Calculated properties

* C7H10O5 (space group P2_1, no. 4), 3 GPa: PET-OMAD-S+D3(BJ) (machine-learned potential) volume 7.4 Å³/atom; vs lab value: C7H10O5 (P21) at ambient pressure: volume = 9.03 Å³/atom (100 K, diffraction)
* cubic BaNbO3: SCAN volume 14.0 Å³/atom; vs lab value: volume = 13.18 Å³/atom (diffraction)
* Cd3Zn2STe4 (space group Cm, no. 8): PET-OMat-S (machine-learned potential) volume 31.3 Å³/atom
* Ni3Pt5Si4 (space group C2, no. 5): DFT (PBEsol) volume 14.1 Å³/atom